Calculated properties

At the PBE level, ordered W0.5Mo0.5GeSi in Amm2, #38 shows a calculated electronic band gap of 0.00 eV. At the HSE06@PBE level, the (010) surface plane of S3 Si1 Zn1 in Cc, #9 (11.1 Å thick film) shows a calculated electronic band gap of 2.79 eV. According to r2SCAN, O3 Sc2 in R-3c, #167 has a calculated electronic band gap of 4.75 eV. When O3 Sc2 (Ia-3) is measured, the band gap is 5.9 eV (single crystal). According to PBE, ordered In0.75Ga0.25Sb in P-43m, #215 has a calculated electronic band gap of 0.00 eV. According to HSE03, S1 Se1 Sn1 in P3m1, #156 has a calculated electronic band gap of 1.25 eV. As measured, S1 Se1 Sn1 (alloy, P-3m1) has a band gap of 1.59 eV (nanostructure, diffuse reflectance). According to HSE06@PBE, the (10-10) surface of MgS in P63mc (3.5 Å film) has a calculated electronic band gap of 2.08 eV. According to PBEsol, the (110) surface plane of Ca1 O4 S1 in F-43m, #216 (9.0 Å thick film) has a calculated electronic band gap of 4.20 eV. At the PBE level, the (111) surface plane of Ga1 Ni3 in Pm-3m, #221 (8.3 Å thick film) shows a calculated electronic band gap of 0.00 eV. In experiments on bulk Ga1 Ni3 (Cu3Au type, Pm-3m), the band gap is 0 eV (a metal, no gap). According to r2SCAN, cotunnite-type CaH2 in Pnma, #62 has a calculated electronic band gap of 3.50 eV. According to LDA+SOC, WMoSe2S2 in P3m1 has a calculated electronic band gap of 0.63 eV. As measured, WMoSe2S2 (alloy, P63/mmc) has an optical gap of 1.74 eV (nanostructure, UV-Vis absorbance). According to LDA, N3 Nb1 Ti1 Zr1 in Fmm2, #42 has a calculated electronic band gap of 0.00 eV. According to HSE06@PBE, the (11-20) surface plane of ordered Mg0.5Zn0.5Se in R3m, #160 (12.4 Å thick film) has a calculated electronic band gap of 2.94 eV. At the LDA level, a film with its surfaces parallel to the (010) planes of Ge1 Si1 Ti1 (with a thickness of about 8 Å, orientation given in the ordered crystal's own axes) shows a calculated electronic band gap of 0.00 eV. According to GW (G0W0 from PBE), ordered In0.5Al0.25Ga0.25Te in P3m1, #156 has a calculated electronic band gap of 0.86 eV. At the r2SCAN level, In5NAs4 in R3m shows a calculated electronic band gap of 0.00 eV. At the HSE06@PBE level, ordered Sn0.5Si0.5O2 in C222_1, #20 shows a calculated electronic band gap of 4.84 eV.